{"formula": "rhombohedral Cs4BeBi2", "sg": "R-3m", "xc": "r2SCAN0", "calculated band-gap energy [eV]": 1.96}
{"formula": "CaAl2Si2-type BaCd2As2", "case": "at 0.5 GPa", "xc": "r2SCAN", "volumetric strain [%]": -0.970}
{"formula": "hexagonal YAu4Sn", "sg": "P6/mmm", "xc": "HSEsol", "calculated band-gap energy [eV]": 0.00}
{"formula": "orthorhombic W2Ru3PtNi2", "sg": "Fmmm", "xc": "r2SCAN-L", "average DOS within approximately ±0.4 eV of the Fermi level [states/eV per atom]": 0.792}
{"formula": "CdRh2In", "sg": "Fm-3m", "xc": "HSE06", "average volume per atom [A^3/atom]": 16.2}
{"formula": "rhombohedral Sn3SeS5", "sg": "R3", "case": "-2.25% uniaxial strain along [11-20], other dimensions held", "xc": "HSE06+D3(BJ)", "lowest optical phonon frequency at Γ (imaginary shown as negative) [1/cm]": 72.03}
{"formula": "MgGa2SiAs4", "sg": "I-42m", "xc": "PET-OMat-S+D3(BJ) (machine-learned potential)", "ΔEf [eV atom⁻¹]": -0.26}
{"formula": "TiSeTe", "sg": "P-3m1", "xc": "rVV10", "lowest optical phonon frequency at Γ (imaginary shown as negative) [1/cm]": 28.09}
{"formula": "tetragonal ordered Mg0.5Zn0.5O", "sg": "I4_1/amd", "case": "on the lattice of MgNiO2", "experiment": "Mg0.5Zn0.5O (alloy): band gap = 4.5 eV (film, metastable solid solution)", "xc": "PBEsol", "calculated band-gap energy [eV]": 2.14}
{"formula": "LiCaBr3", "sg": "R3c", "xc": "PBEsol", "highest Γ-point phonon frequency of the simulation cell [1/cm]": 268.0}
{"formula": "monoclinic CaLa2CoNi", "sg": "Pm", "xc": "MACE-MPA-0 (machine-learned potential)", "highest Γ-point phonon frequency of the simulation cell [1/cm]": 152.9, "mixing energy relative to CaLa2Ni2 and CaLa2Co2 in the Cmmm structure [meV per atom]": 6.171}
{"formula": "monoclinic CaBiS3", "sg": "C2/m", "case": "on the lattice of CaBiSe3", "xc": "LDA", "calculated band-gap energy [eV]": 1.48}
{"formula": "rhombohedral SnGe2C", "sg": "R3m", "case": "at 4 GPa", "xc": "PET-OMat-S (machine-learned potential)", "average volume per atom [A^3/atom]": 19.1}
{"formula": "orthorhombic SnPb3C2Ge2", "sg": "Pmm2", "xc": "HSE06", "average volume per atom [A^3/atom]": 23.9}
{"formula": "trigonal InGa2Al3P6", "sg": "P3m1", "xc": "PBEsol", "ΔEf [eV atom⁻¹]": -0.44}
{"formula": "tetragonal InTl2", "sg": "I4/mmm", "xc": "RPA@r2SCAN", "remark": "doubtful: it includes the strain energy of another functional's geometry", "ΔEf [eV atom⁻¹]": 0.02}
{"formula": "monoclinic ordered ZrS0.5SeTe0.5", "sg": "Cm", "case": "-1% uniaxial strain along [010]", "xc": "r2SCAN+D3(BJ)", "lattice parameter a [Å]": 14.38, "unit cell dimension b [Å]": 3.763, "unit-cell edge length c [Å]": 6.595, "density [g/cm^3]": 5.224, "mean nearest-neighbor separation [Å]": 2.656, "shortest Zr–X distance (X in the first shell) [Å]": 2.556}
{"formula": "trigonal InAl5N6", "sg": "P31m", "xc": "HSE12s", "calculated band-gap energy [eV]": 4.54}
{"formula": "PbCdSn2Se4", "sg": "P2/m", "case": "-0.8% biaxial strain in the (001) plane", "xc": "HISS", "calculated band-gap energy [eV]": 0.00}
{"formula": "hexagonal CaGe2Si2", "sg": "P6_3/mmc", "xc": "PBEsol", "density [g/cm^3]": 4.038, "mean nearest-neighbor separation [Å]": 2.565, "lattice parameter a [Å]": 4.440, "unit-cell edge length c [Å]": 11.63, "average nearest-neighbor distance at the 4-coordinate Ge site [Å]": 2.537}
{"formula": "monoclinic Ba2CdGa2O6", "sg": "C2/m", "xc": "MACE-MPA-0 (machine-learned potential)", "remark": "without LO-TO splitting", "highest optical phonon frequency at Γ [1/cm]": 664}
{"formula": "tetragonal Ti2MoAl", "sg": "P4_2/mmc", "xc": "PBEsol", "calculated band-gap energy [eV]": 0.00}
{"formula": "Ba3CaTe4", "sg": "P4/mmm", "xc": "PBEsol", "remark": "without LO-TO splitting", "highest optical phonon frequency at Γ [1/cm]": 156}
{"formula": "rhombohedral Nb3Mo3Al2", "sg": "R32", "case": "on the lattice of W3Mo3Al2", "xc": "PBEsol", "average DOS within approximately ±0.2 eV of the Fermi level [states/eV per atom]": 0.875}
{"formula": "monoclinic ordered AlTe0.25S0.75", "sg": "Cm", "xc": "r2SCAN+D3(BJ)-ATM", "remark": "doubtful", "hole effective mass (harmonic mean over directions) [m0]": 0.452}
{"formula": "Ruddlesden-Popper Ba2SnO4", "sg": "I4/mmm", "case": "+0.8% biaxial strain in the (001) plane", "xc": "HSE06", "calculated band-gap energy [eV]": 4.30}
{"formula": "tetragonal Ag2MnSnS4", "sg": "I-42m", "experiment": "Ag2MnSnS4 (monoclinic): band gap = 2.0 eV", "xc": "PBEsol+U", "calculated band-gap energy [eV]": 0.43}
{"formula": "vacancy-ordered double perovskite Cs2PtCl6", "case": "at 3 GPa", "experiment": "Cs2PtCl6 (Fm-3m) at ambient pressure: optical gap = 2.16 eV (powder)", "xc": "TPSS", "calculated band-gap energy [eV]": 1.93}
{"formula": "CaZnAsCl", "sg": "R-3m", "xc": "r2SCAN", "remark": "doubtful: it includes the strain energy of another functional's geometry", "ΔEf [eV atom⁻¹]": -1.51}
{"formula": "monoclinic LaHS2", "sg": "P2_1/m", "case": "-3% uniaxial strain along [100]", "xc": "r2SCAN", "calculated band-gap energy [eV]": 2.75}
{"formula": "rhombohedral ordered Mg0.4Cd0.2Zn0.4O", "sg": "R-3m", "case": "-0.75% uniaxial strain along [1-100]", "xc": "r2SCAN", "remark": "doubtful: the result may have an error that comes from the set-up or the analysis", "κl,avg (300 K) [W/m-K]": 6.958, "κph(300 K) perpendicular to the c axis [W/m-K]": 7.862, "κL along the c axis at 300 K [W/m-K]": 5.150, "direction-averaged lattice contribution to the thermal conductivity at 300 K with every element isotopically pure [W/m-K]": 7.089}
{"formula": "monoclinic ZnAl2SeS3", "sg": "Cm", "xc": "r2SCAN+D3(BJ)-ATM", "remark": "doubtful: it includes the strain energy of another functional's geometry", "ΔEf [eV atom⁻¹]": -1.18}